Mn2AlPb in I4mm, on the lattice of Mn2AlGe / PET-OMat-S (machine-learned potential) (remark: without LO-TO splitting) / top zone-centre optical mode: 449 cm⁻¹
Ta2VMoC4 in R3m / GGA-PBEsol / stiffness matrix element C33: 557.1 GPa / stiffness matrix element C44: 233.2 GPa / Hill-averaged Poisson ratio: 0.246 / polycrystalline longitudinal sound velocity: 7.344 km/s / transverse sound velocity v_t of the polycrystalline aggregate: 4.264 km/s / Debye temperature from elastic constants: 649.0 K
tetragonal Cu2ZnCl4 in No. 111 / HSE06 hybrid DFT / direction-averaged hole mass m_h (harmonic mean): 1.793 m_0
VFeSb in F-43m, +1.5% uniaxial strain along [001], other dimensions held / PBEsol0 / calculated smallest direct gap: 2.742 eV
tetragonal YTiS in No. 129 / GGA-PBEsol / calculated bandgap energy: 0.0 eV
CaAg2Ge2 in I4/mmm, +2% uniaxial strain along [110] / PET-MAD-S 1.6 (machine-learned potential) / strain-induced change in total energy: 1.456 meV/atom / uniaxial stress (tension positive): 1.115 GPa
HfSn2Se6 in R-3, +2.4% uniaxial strain along [11-20] / rVV10 / calculated bandgap energy: 0.0 eV
cubic perovskite SrFeO3 in Pm-3m, -1.5% biaxial strain in the (110) plane / PBEsol+DMFT / largest persistent d-electron local moment in the paramagnet: 3.669 μ_B / largest instantaneous d-electron local moment: 3.841 μ_B
hexagonal KBeSb in No. 187 / GGA-PBEsol (remark: doubtful) / ε(0): 10
monoclinic Lu3BiO3 in No. 12 / r2SCAN meta-GGA / formation enthalpy: -3.0 eV atom⁻¹
cubic BaAg5 in No. 216 / r²SCAN-L / mean atomic volume: 22 Å3/atom; vs expt.: BaAg5 (P6/mmm): volume = 22.42 Å³/atom (diffraction)
rhombohedral ordered Ga0.75Al0.25P in No. 160, -0.8% uniaxial strain along [0001] / GFN1-xTB (tight binding) / strain-induced change in total energy: 0.540 meV/atom / uniaxial stress (tension positive): -0.959 GPa
CuAu-I ordered In0.5Ga0.5As, +1% uniaxial strain along [001] / SCAN+rVV10 / mean atomic volume: 25 Å3/atom
orthorhombic BaMgC4 in No. 65 / r2SCAN meta-GGA / mean atomic volume: 20 Å3/atom
orthorhombic CrB, +0.75% shear strain between [001] and [010] / GGA-PBEsol / DOS within ~0.2 eV of E_F: 0.664 states/eV per atom / avg. Fermi velocity v_F: 3.426 10⁵ m/s / strain-induced change in total energy: 0.340 meV/atom / shearing stress: 1.790 GPa
tetragonal Ta3ZrW2 in No. 123, on the lattice of Ta3NbW2 / HSE12 / calculated bandgap energy: 0.0 eV
trigonal Ir2Ni in No. 164 / r2SCAN meta-GGA / lattice constant a: 2.680 Å / lattice parameter c: 6.359 Å / ρ: 18.61 g/cm^3 / average nearest-neighbor distance: 2.578 Å / average distance from Ir to its 12 nearest neighbors: 2.664 Å
tetragonal ordered NaIn0.5Ga0.5Te2 in No. 121 / PET-MAD-S 1.6 (machine-learned potential) / formation enthalpy: -0.7 eV atom⁻¹
Ta2Si in I4/mcm, +2.4% uniaxial strain along [100], other dimensions held / HSE06 hybrid DFT (remark: without LO-TO splitting) / top zone-centre optical mode: 433 cm⁻¹
monoclinic ordered Sn0.25Si0.375Ge0.375 in No. 6 / DFT-LDA / mean atomic volume: 24 Å3/atom
Rh2CuAl in Fm-3m / r²SCAN-L / formation enthalpy: -0.5 eV atom⁻¹
rhombohedral CdScAsSe in No. 160 / TPSS / electron effective mass: 0.20 m_0
orthorhombic ordered Sr0.5Ca0.5F2 in No. 65 / GGA-PBEsol / mean atomic volume: 17 Å3/atom
orthorhombic AuAlS2 in No. 72 / r²SCAN+D3(BJ) / calculated bandgap energy: 1.7 eV